DFT results

Cu2Sb-type MnAlGe by DFT (r2SCAN) → density of states within about 0.2 eV of the Fermi energy 0.329 states/eV per atom, spin polarisation near the Fermi level 46.16 %, largest atomic spin magnetic moment 2.588 μB [experiment: ordered moment 1.4 μB (powder, for Mn, neutron diffraction)]
ZrTe (space group P6$_{3}$/mmc, hexagonal), constrained to the TiTe lattice by hybrid DFT (HSE06) → density of states within about 0.2 eV of the Fermi energy 0.359 states/eV per atom, mean Fermi velocity ⟨v$_{F}$⟩ 3.307 10⁵ m/s
L11 PtCo (space group R-3m, rhombohedral) by WC → density of states within about 0.2 eV of the Fermi energy 1.067 states/eV per atom, mean Fermi velocity ⟨v$_{F}$⟩ 3.922 10⁵ m/s, spin polarisation near the Fermi level -64.50 %, largest atomic spin magnetic moment 1.901 μB [experiment: PtCo (P4/mmm): ordered moment 1.7 μB (for Co, on a powder)]
UWN$_{4}$ (space group P4/mmm, tetragonal), +0.5% (001) biaxial strain by revTPSS → density of states within about 0.2 eV of the Fermi energy 0.406 states/eV per atom
RuMoN$_{2}$ (space group R-3m, rhombohedral) by LDA (VWN) → density of states within about 0.2 eV of the Fermi energy 0.706 states/eV per atom, mean Fermi velocity ⟨v$_{F}$⟩ 4.660 10⁵ m/s
Sr$_{2}$HfPt$_{4}$Ga$_{3}$ (space group P-4m2, tetragonal) by mBEEF → density of states within about 0.2 eV of the Fermi energy 0.519 states/eV per atom
La$_{4}$Au$_{3}$Ag (space group Pmm2, orthorhombic) by DFT (PBEsol) → density of states within about 0.2 eV of the Fermi energy 0.801 states/eV per atom, Hill-averaged shear modulus G$_{H}$ 12.32 GPa, polycrystalline Young's modulus (Hill) 34.87 GPa, ν$_{H}$ 0.415, longitudinal acoustic velocity (polycrystalline average) 2.959 km s⁻¹, polycrystalline shear wave velocity 1.126 km s⁻¹
LaRu$_{2}$Ga (space group Cmcm, orthorhombic), constrained to the LaRu$_{2}$Si lattice by BLYP → density of states within about 0.2 eV of the Fermi energy 0.700 states/eV per atom
Pt$_{6}$Cu$_{2}$Zn (space group Fmmm, orthorhombic), constrained to the Au$_{6}$Cu$_{2}$Zn lattice by hybrid DFT (HSE06) (remark: doubtful: it relaxed to a cell whose proportions differ from the given one's by over 8%) → density of states within about 0.2 eV of the Fermi energy 0.506 states/eV per atom
AuPb (space group P2$_{1}$/m, monoclinic) by DFT (PBEsol) → density of states within about 0.2 eV of the Fermi energy 0.410 states/eV per atom, mean Fermi velocity ⟨v$_{F}$⟩ 9.665 10⁵ m/s
HfGe$_{2}$ (space group I4/mmm, tetragonal) by vdW-DF3-opt2 → density of states within about 0.2 eV of the Fermi energy 0.854 states/eV per atom, mean Fermi velocity ⟨v$_{F}$⟩ 4.584 10⁵ m/s, ΔE (vs. Cmcm phase) 232.9 meV per atom
Ca5PdCu4 (space group P4/mmm) by DFT (r2SCAN) → density of states within about 0.2 eV of the Fermi energy 0.586 states/eV per atom
Co$_{3}$Ga (space group Cmcm, orthorhombic), in the ferromagnetic phase by DFT (PBEsol) → density of states within about 0.2 eV of the Fermi energy 1.087 states/eV per atom, spin polarisation near the Fermi level -56.50 %, largest atomic spin magnetic moment 1.573 μB
PdCr$_{2}$Te$_{4}$ (space group C2/m, monoclinic) by rMS-RPBEl (remark: not the ground state) → density of states within about 0.2 eV of the Fermi energy 0.458 states/eV per atom, spin polarisation near the Fermi level 8.24 %, largest atomic spin magnetic moment 3.088 μB
ThCu$_{2}$Sb$_{2}$ (space group P-3m1, trigonal), +2.25% (0001) biaxial strain by OFR2 → density of states within about 0.2 eV of the Fermi energy 0.102 states/eV per atom, strain energy per atom 14.00 meV per atom, direction-averaged in-plane stress σ$_{ip}$ (positive for tension) 3.947 GPa
Pd$_{5}$AuBi$_{4}$ (space group Immm, orthorhombic), +2.25% shear, axes [010] and [001] by AM05 → density of states within about 0.2 eV of the Fermi energy 0.459 states/eV per atom
Fe5Ir (space group Cmmm), at 7.5 GPa by DFT (r2SCAN) → density of states within about 0.2 eV of the Fermi energy 0.473 states/eV per atom, spin polarisation near the Fermi level -26.20 %, largest atomic spin magnetic moment 2.814 μB
V$_{5}$Pd (space group P4/mmm, tetragonal), +1.6% biaxial (001) strain at constant perpendicular cell length by OFR2 → density of states within about 0.2 eV of the Fermi energy 1.121 states/eV per atom
L21 TaCo$_{2}$Al, -1% (001) biaxial strain by BLYP → density of states within about 0.2 eV of the Fermi energy 0.418 states/eV per atom, mean Fermi velocity ⟨v$_{F}$⟩ 2.922 10⁵ m/s, spin polarisation near the Fermi level 18.26 %, largest atomic spin magnetic moment 0.979 μB [experiment: unstrained TaCo2Al (Fm-3m): ordered moment 0.75 μB (for Co)]
MoRu$_{3}$Ni$_{2}$ (space group Amm2, orthorhombic), +2% [100] uniaxial strain, lateral dimensions fixed by rev-vdW-DF2 → density of states within about 0.2 eV of the Fermi energy 1.098 states/eV per atom, strain energy per atom 7.994 meV per atom, uniaxial normal stress (compression negative) 9.524 GPa
FeSi (space group Pm-3m), -0.5% uniaxial strain along [001] by hybrid DFT (HSE06) → density of states within about 0.2 eV of the Fermi energy 0.046 states/eV per atom, strain energy per atom 0.413 meV per atom, uniaxial normal stress (compression negative) -2.680 GPa
CaYB2Se6 (space group R-3) by BLYP (remark: doubtful: the average over energy may be far from the value at the Fermi level itself, and can even change the other way) → density of states within about 0.2 eV of the Fermi energy 0.747 states/eV per atom
ZrMoS$_{2}$Te$_{2}$ (space group P-6m2, hexagonal) by optPBE-vdW → density of states within about 0.2 eV of the Fermi energy 0.646 states/eV per atom
ScAlSi$_{2}$ (space group P-3m1, trigonal) by AM05 → density of states within about 0.2 eV of the Fermi energy 0.297 states/eV per atom